First-principles data

Formula & Symmetry & Functional & Volume [Å³/atom] & expt. \\
\hline
TiO & P-62m & MS2 & 10 & TiO (Fm-3m): volume = 9.11 Å³/atom (diffraction) \\